Computed values

compound  symmetry  case  measured  theory  remark  result
Sr₂LuAsO₆  Fm3̄m  -  -  MACE-MPA-0 (machine-learned potential)  -  Poisson's ratio (Hill average) 0.252; longitudinal speed of sound in a polycrystal 6.247 km/s; transverse speed of sound in a polycrystal 3.598 km/s; elastic Debye temperature 507.2 K
HfZrMn₂Fe₂P₄  C222  -  -  r2SCAN  -  mean distance from Hf to its 16 nearest neighbours 2.919 Å
LaMnSi₃  I4mm  -  -  HSE12s  -  calculated band gap 0.00 eV
TaTiCN  P6̄m2  using the TaWCN cell parameters  -  HSE06  -  calculated band gap 0.00 eV
Ga₄AlBSb₆  P3m1  -  -  PBEsol  -  lowest optical phonon at the zone centre (negative if imaginary) 29.41 cm⁻¹
Cs₅RbCl₂Br₄  C2/m  -  -  LDA  doubtful  hole mass (harmonic mean over directions) 1.689 m_e
CaWO₄  P2/c  (100)-plane biaxial strain: +1.6%  unstrained CaWO4 (scheelite, I41/a): refractive index 1.92 (at 589 nm, mean index)  HSE06+BSE  -  binding energy of the lowest direct exciton 1.351 eV; energy of the lowest bright exciton 3.681 eV; refractive index at 589 nm with excitons 2.114
Nb7Ir  I4/mmm  on the lattice of V7Ir  -  r2SCAN  -  mean distance to the nearest neighbour 2.576 Å; mean distance from the Nb site to its 8 nearest neighbours 2.579 Å
AuCuIn₂O₄  P6̄m2  -  -  r2SCAN  -  energy of formation -1.25 eV/atom
Zn₅S₂SeTe₂  C2/m  -  -  r2SCAN  -  density of states within about 0.2 eV of the Fermi level 0.112 states/eV per atom
ZnSe  P63/mmc  -  ZnSe (F-43m): formation enthalpy -163 kJ/mol, or -0.8447 eV/atom (298 K)  r2SCAN+D3(BJ)  doubtful: it includes the strain energy of another functional's geometry  energy of formation -0.52 eV/atom
chalcopyrite MgSiN₂  -  +1.5% uniaxial deformation along [110]  MgSiN2 (Pna21): smallest direct gap 6.35 eV (film, optical transmittance)  PBEsol0  -  calculated smallest direct gap 5.565 eV
Mg2Zn3S4Se  R3m  -  -  PBEsol  -  elastic Debye temperature 314.7 K
ZnAl₂Te₄  Fd3̄m  -  -  LDA  -  energy relative to the P-42m structure 24.75 meV/atom
Zr₃GeO₈  I4̄2m  -  -  r2SCAN  -  static permittivity 23.1
Cs₂TlInCl₄  P2/m  -  -  LDA  doubtful  hole mass (harmonic mean over directions) 1.212 m_e
Mn3PtP  P-4m2  -  -  rev-vdW-DF2  -  net moment 0.00 μB/atom
NaPCO  R3̄  -  -  LDA  -  energy of formation -0.88 eV/atom
W₂CuNi  Pmm2  -  -  PBEsol  -  energy of formation 0.19 eV/atom
Mg₂LiGaS₄  I4̄2m  -  -  PET-MAD-S 1.6 (machine-learned potential)  without LO-TO splitting  top optical phonon 358 cm-1
BaSrAlTaO₆  F4̄3m  -  -  PET-OMat-S (machine-learned potential)  -  volume 12.6 Å³/atom
Zr3Pt2  P-3m1  -  -  rSCAN  -  energy of formation -0.77 eV/atom
Ir2CoNi  I-4m2  -  -  PBEsol  -  volume 12.2 Å³/atom
YGaO2S  P4mm  -  -  PBEsol  -  volume 15.2 Å³/atom